Computed values

HSEsol gives a neutral Rb-on-Cs antisite in CsRbSnI6 (space group F-43m) (36-atom cell) a calculated widest gap near the Fermi level of 2.043 eV and a calculated gap between filled and empty levels of 0.588 eV. HSE06 predicts that a substitutional Ge impurity at the Si site (Ge(Si)) in tetragonal Hf₂SnSiO₈ (space group I4̄m2) (substitution level 1/4) has a calculated widest gap near the Fermi level of 5.134 eV and a calculated gap between filled and empty levels of 5.134 eV. PBEsol predicts that tetragonal potassium tetrafluoroaurate (space group I4/mcm) (remark: doubtful) has a calculated widest gap near the Fermi level of 2.291 eV. HSE06 gives trigonal Mg₂ZnS₃ (space group P3̄m1) a calculated widest gap near the Fermi level of 2.705 eV and a calculated gap between filled and empty levels of 2.705 eV. LDA+U gives Li substituting for Cd in CdSiO3 (space group R32) (1 in 8) a calculated widest gap near the Fermi level of 1.936 eV and a calculated gap between filled and empty levels of 0.000 eV. In experiments on undoped CdSiO3 (P21/c), the band gap is 5.1 eV (powder, 10 K, synchrotron UV-VUV luminescence excitation edge). HSEsol predicts that a substitutional N impurity at the S site (N(S)) (site 2 of 4) in trigonal SnPtS₄ (space group P3m1) (N doping level: 25%) (remark: doubtful) has a calculated widest gap near the Fermi level of 0.252 eV, a net spin moment of the cell of 0.920 μB and a largest spin moment on one atom of 0.310 μB. B3LYP gives tetragonal Ga₂S₂Te (space group I4₁md) a calculated widest gap near the Fermi level of 3.416 eV and a calculated gap between filled and empty levels of 3.416 eV. HSE06 gives trigonal Cd₄SSe₂Te (space group P3m1) a calculated widest gap near the Fermi level of 0.948 eV and a calculated gap between filled and empty levels of 0.948 eV.